Q: What does LDA give for Ta5Sn [Cmmm, No. 65]?
A: The electronic DOS in a window of about ±0.2 eV centered on the Fermi energy is 0.755 states/eV per atom.

Task: estimate the LDA result for SrSb2SnO6 [R3] (+4.5% uniaxial strain along [0001]).
Answer: mean high-frequency relative permittivity 4.000, mean long-wavelength refractive index 2.000 and Δn (ne − no) -0.049

Task: estimate the PET-OMAD-S (machine-learned potential) result for MgZrIrGa [F-43m, No. 216] (remark: without LO-TO splitting).
Answer: highest Γ-point phonon frequency 301 cm^-1

Q: What does HSE06 give for ordered Mg0.5Zn0.5Sr [P4/mmm, No. 123]?
A: The bulk modulus K is 22 GPa.

Task: estimate the PBEsol result for L10 PtPd [P4/mmm, No. 123].
Answer: electronic DOS in a window of about ±0.2 eV centered on the Fermi energy 1.847 states/eV per atom, average Fermi velocity 3.355 10⁵ m/s, free-carrier plasma energy averaged over all directions 7.807 eV, basal-plane Drude plasma energy ħω_p 7.921 eV, Drude plasma energy ħω_p along the c axis 7.574 eV and ρ0λ averaged over transport directions 4.042 10⁻¹⁶ Ω m²

Q: What does HSE03 give for SrAg2SeTe [P3m1, No. 156]?
A: The theoretical lowest direct bandgap is 1.033 eV.

Q: What does optB88-vdW give for AuGaTe2 [P1, No. 1] (remark: doubtful: it includes the strain energy of another functional's geometry)?
A: The enthalpy of formation is -0.13 eV/atom.

Task: estimate the PET-OMat-S (machine-learned potential) result for ordered Mg0.25Cd0.5Hg0.25Te [Pm, No. 6] (under an applied pressure of 4 GPa) (remark: without LO-TO splitting).
Answer: highest Γ-point phonon frequency 274 cm^-1

Q: What does LDA give for KPbSb [P4/nmm, No. 129]?
A: The V/N is 35.7 A^3/atom.

Q: What does r2SCAN+rVV10 give for NbZr2CN2 [Imm2, No. 44] (constrained to the HfZr2CN2 lattice)?
A: The electronic DOS in a window of about ±0.2 eV centered on the Fermi energy is 0.319 states/eV per atom.

Task: estimate the PBEsol result for MgLi2SbS4 [I-42m, No. 121].
Answer: lowest zone-center optical phonon frequency (negative if imaginary) 45.17 cm^-1

Task: estimate the vdW-DF3-opt1 result for KNa4CuO2Se [P4/mmm, No. 123].
Answer: directionally averaged hole effective mass (harmonic mean) 1.572 mₑ

Task: estimate the PBEsol result for Ba4AsBr2Cl3 [Imm2, No. 44].
Answer: V/N 36.7 A^3/atom

Task: estimate the optB88-vdW result for ordered LiLuS0.5Te1.5 [C2, No. 5] (remark: doubtful: it includes the strain energy of another functional's geometry).
Answer: enthalpy of formation -1.27 eV/atom

Task: estimate the PBEsol result for InSnBr3 [C2/m, No. 12].
Answer: theoretical bandgap 1.20 eV

Q: What does TASK give for BaGa2As2O7 [R32, No. 155]?
A: The theoretical bandgap is 5.57 eV.

Q: What does r2SCAN-L give for Cr4Al [C2/m]?
A: The V/N is 11.7 A^3/atom.

Task: estimate the PBEsol result for Au3Sn6BiSb2 [C2/m] (+0.75% uniaxial strain along [001]).
Answer: V/N 25.5 A^3/atom

Task: estimate the PET-OMat-S (machine-learned potential) result for Co3Al2Ge [Cmmm] (on the lattice of Co3Ga2Ge) (remark: without LO-TO splitting).
Answer: highest Γ-point phonon frequency 340 cm^-1

Task: estimate the TM result for CuAl2-type FeGe2 (-1.6% strain applied along the [001] axis).
Answer: electronic DOS in a window of about ±0.2 eV centered on the Fermi energy 0.394 states/eV per atom, spin polarisation of the electronic states near the Fermi level -2.90 % and largest local magnetic moment (spin contribution) 1.452 μ_B
When unstrained FeGe2 (tetragonal Al2Cu type, I4/mcm) is measured, the ordered moment is 1.2 μB (for Fe).

Task: estimate the r2SCAN result for Nb5V3Au4 [P1, No. 1].
Answer: electronic DOS in a window of about ±0.4 eV centered on the Fermi energy 0.898 states/eV per atom and max. Γ phonon freq. (computed cell) 255.9 cm^-1

Q: What does PET-OMat-S (machine-learned potential) give for BaSb2Al2O7 [R32, No. 155] (uniaxial [11-20] strain of +2.4%, laterally clamped)?
A: The energy relative to the unstrained structure is 3.623 meV atom⁻¹ and the uniaxial tensile stress (negative in compression) is 2.678 GPa.

Q: What does HISS+SOC give for GeS2 [P4_2/nmc, No. 137]?
A: The theoretical bandgap is 2.84 eV.
Experimentally, GeS2 (amorphous) has an optical gap of 3.07 eV (298 K, Tauc gap).

Q: What does r2SCAN give for Ba3TaNbO8 [R3m, No. 160]?
A: The theoretical bandgap is 5.26 eV.